| formula | space group | case | functional | remark | result | measured |
|---|---|---|---|---|---|---|
| Fe<sub>3</sub>TiTaSc | I4/mmm, tetragonal | - | HSE06 | - | formation energy 0.13 eV atom⁻¹ | - |
| BaMgSi | Pnma | - | LDA | doubtful: the gap is so narrow that the bands may be crossed or inverted | calculated band gap 0.02 eV | - |
| fluorite-type purple gold | - | +1.2% (001) biaxial strain | HSE06 | - | DOS near E<sub>F</sub> (about ±0.2 eV) 0.265 states/eV per atom; mean Fermi speed 12.33 10⁵ m/s; strain energy 1.209 meV per atom; mean in-plane stress σ<sub>∥</sub> (positive = tensile) 1.165 GPa | - |
| In<sub>3</sub>Ni<sub>2</sub> | P-3m1, trigonal | - | PBEsol | - | volume 17.3 Å3/atom | volume = 17.65 Å³/atom (diffraction) |
| P<sub>4</sub>Se<sub>3</sub>O<sub>4</sub> | Amm2, orthorhombic | - | HSE06 | doubtful: it relaxed to a cell whose proportions differ from the given one's by over 8% | DOS near E<sub>F</sub> (about ±0.4 eV) 0.184 states/eV per atom | - |
| NbZnF<sub>6</sub> | P312, trigonal | +2.4% (0001) biaxial strain | r2SCAN | without LO-TO splitting | top zone-centre optical mode 612 1/cm | - |
| lithium metathiogermanate | Imm2, orthorhombic | - | PET-OMAD-S (machine-learned potential) | - | isotropic shear modulus μ (Hill approximation) 14.46 GPa; isotropic Young's modulus in the Voigt–Reuss–Hill (VRH) scheme 38.39 GPa; VRH Poisson's ratio 0.328; longitudinal wave velocity of the polycrystalline aggregate 4.697 km/s; aggregate shear-wave velocity V<sub>S</sub> 2.377 km/s; Debye temperature (elastic) 293.4 K | - |
| CoMnCaP<sub>2</sub> | I-4m2, tetragonal | - | HSE06 | - | bulk modulus B 100 GPa | - |
| Ca2ScTaO6 | R-3 | - | SevenNet-0 (machine-learned potential) | - | formation energy -3.23 eV atom⁻¹ | - |
| AlIn<sub>2</sub>Zr<sub>3</sub> | P4/mmm, tetragonal | - | LDA | - | DOS near E<sub>F</sub> (about ±0.2 eV) 0.764 states/eV per atom | - |
| Zn3Cu | P63/mmc | - | r2SCAN+rVV10 | - | calculated band gap 0.00 eV | - |
| LiYAuAl | F-43m | - | PBEsol | - | calculated band gap 0.29 eV | - |
| B<sub>3</sub>PAsSb | P3m1, trigonal | -2.25% (0001) biaxial strain | HSE06 | - | calculated minimum direct band gap 2.610 eV; strain energy 17.12 meV per atom; mean in-plane stress σ<sub>∥</sub> (positive = tensile) -8.825 GPa | - |
| Hg<sub>3</sub>MgSe<sub>4</sub> | Pm-3m, cubic | - | HSE06 | - | formation energy -0.40 eV atom⁻¹ | - |
| Ti5Pb | Cmmm | - | HSE06 | - | lowest ω<sub>opt</sub>(Γ) (< 0 if imaginary) 116.1 1/cm | - |
| RbK2InCl4 | P2/m | -0.75% biaxial strain in the (001) plane | r2SCAN | - | calculated minimum direct band gap 3.853 eV | - |